First-principles data

We ran revPBE+D3 on Ga2SnGeS6 in Fdd2 (remark: D3 may have made this false; it relaxed far from the starting structure) and found that its volume is 23 Å³/atom. As measured, it has a volume of 23.79 Å³/atom (298 K, diffraction).
We ran r²SCAN on LuNi in Pnma and found that its lattice constant a is 6.919 Å, its lattice constant b is 4.011 Å and its lattice constant c is 5.310 Å.
We ran vdW-DF-cx on L12 trinickel silicide and found that its net moment is 0.0 μB/atom.
When Tl2Hg3Te4 in C2/c (after r2SCAN+rVV10 structural relaxation) is calculated with G0W0 and the Wannier-Mott model, for the lowest exciton, which may be dark or indirect (remark: with the binding by the Wannier–Mott model), the calculated optical gap is 1.41 eV. Experimentally, Tl2Hg3Te4 (C2/c) has an optical gap of 0.9 eV (at an unstated temperature).
We ran PBE on CoNb2O6 in Pbcn and found that its net moment is 0.3 μB/atom.
We ran RPBE on alpha-thorium dicarbide and found that its lattice constant a is 6.759 Å, its lattice constant b is 4.284 Å, its lattice constant c is 6.784 Å and its cell angle β is 103.44 degrees. In the lab, it shows a = 6.691, b = 4.231, c = 6.744 Å (monoclinic C2/c, powder, on the paper's own axes).
We ran AM05 on LiZnN (lithium zinc nitride) in F-43m and found that its volume is 10 Å³/atom. Experimentally, LiZnN (F-43m) has a volume of 9.67 Å³/atom (diffraction).
When rock-salt SrSe in Fm-3m is calculated with rVV10, the elastic constant C33 is 101 GPa, the elastic constant C44 is 20.9 GPa and the elastic constant C66 is 20.9 GPa.
We ran vdW-DF3-opt2 on KCu4AsS4 in P21 and found that its energy of formation is -0.4 eV/atom.
When A-type lanthanum oxide is calculated with PBE+D3, the bulk modulus is 119 GPa. Experiment gives La2O3 (P-3m1) a bulk modulus of 102 GPa (powder, high-pressure X-ray diffraction).
We ran rev-vdW-DF2 on kosmochlor (NaCrSi2O6) and found that its lattice constant a is 9.639 Å, its lattice constant b is 8.717 Å, its lattice constant c is 5.287 Å and its cell angle β is 107.35 degrees. Experimentally, it has a = 9.567, b = 8.695, c = 5.263 Å (10 K, neutron powder diffraction, on the paper's own axes).
We ran rVV10 on LaAgSb2 in P4/nmm and found that its volume is 28 Å³/atom.
We ran vdW-DF3-opt2 on Bi4Si3O12 in I-43d and found that its lattice constant a is 10.310 Å. Experimentally, Bi4Si3O12 (I-43d) has a = 10.287 Å (diffraction).
We ran PBEsol on full-Heusler Co2MnSn and found that its volume is 13 Å³/atom. In the lab, it shows a volume of 13.57 Å³/atom (diffraction).
When CdSiP2 in I-42d is calculated with PBE (remark: the highest of several in any direction), the LO phonon at Γ is 482 cm⁻¹.
We ran HSE06+D3 on Ti3AlC2 (titanium aluminum carbide 312) in P63/mmc (remark: the same as without the splitting, since it is a metal in HSE06+D3) and found that its highest phonon at Γ with LO-TO splitting is 722 cm⁻¹.
We ran vdW-DF2 on A15 V3Sn and found that its net moment is 0.0 μB/atom.
When 1T-zirconium disulfide is calculated with RPBE (remark: it relaxed far from the starting structure), the lattice constant a is 3.720 Å and the lattice constant c is 7.674 Å. As measured, ZrS2 (P-3m1) has a = 3.68, c = 5.85 Å (CdI2 type).
We ran BLYP on C15 NdIr2 and found that its volume is 20 Å³/atom. Measurements on it find a volume of 18.33 Å³/atom (diffraction).
We ran r²SCAN on fluorite-type strontium chloride and found that its energy of formation is -2.9 eV/atom. When SrCl2 (Fm-3m) is measured, the formation enthalpy is -198.1 kcal/mol (single crystal, 298 K).
When spinel cadmium chromium selenide in Fd-3m is calculated with LDA, the lattice constant a is 10.553 Å. As measured, CdCr2Se4 (Fd-3m) has a = 10.733 Å (single crystal, single-crystal X-ray diffraction).
When anti-CdCl2-type diyttrium carbide is calculated with revTPSS, the lattice constant a is 3.604 Å and the lattice constant c is 18.285 Å. In experiments on it, a = 3.617, c = 17.96 Å (anti-CdCl2 type).
When Mg3Al2Si3O12 garnet (structure relaxed at the r²SCAN level) is calculated with r²SCAN0, the calculated band gap is 8.3 eV. In experiments on it, the band gap is 8.7 eV (pyrope, 300 K, normal-incidence specular reflectance).
When A15 Nb3Au is calculated with optB86b-vdW, the longitudinal speed of sound is 4.99 km/s, the transverse speed of sound is 2.39 km/s and the Debye temperature is 298 K. Experimentally, Nb3Au (Pm-3n) has a Debye temperature of 280 K (A15, calorimetric).
We ran r²SCAN+rVV10, corrected for spin-orbit coupling on BaHgSe2 in Pmc21 and found that its calculated band gap is 1.1 eV. Experimentally, it has a band gap of 1.56 eV (optical diffuse reflectance spectroscopy).
When NaVSi2O6 pyroxene is calculated with r²SCAN+D4, the calculated least direct gap is 1.07 eV.
We ran r²SCAN0 on TiB in Pnma and found that its lattice constant a is 6.065 Å, its lattice constant b is 3.030 Å and its lattice constant c is 4.533 Å. As measured, TiB (Pnma) has a = 6.12, b = 3.06, c = 4.56 Å (diffraction, on the paper's own axes).
We ran BLYP on cubic zirconium tungstate in P213 and found that its energy of formation is -2.7 eV/atom.
When CdI2-type cobalt(II) bromide is calculated with r²SCAN+D4, with HSE06's ε∞, the static permittivity is 6.
We ran r²SCAN on Rh2S3 (rhodium(III) sulfide) in Pbcn and found that its lattice constant a is 8.513 Å, its lattice constant b is 6.005 Å and its lattice constant c is 6.163 Å. As measured, it has a = 8.462, b = 5.985, c = 6.138 Å (diffraction, on the paper's own axes).
We ran rVV10 on PbBi2S4 in Pnma and found that its isotropic shear modulus is 23.6 GPa, its isotropic Young's modulus is 60.7 GPa, its isotropic Poisson's ratio is 0.286, its elastic constant C11 is 62.0 GPa, its elastic constant C12 is 34.0 GPa and its elastic constant C13 is 25.0 GPa.
We ran PBE on wakefieldite (yttrium orthovanadate) and found that its energy of formation is -3.0 eV/atom.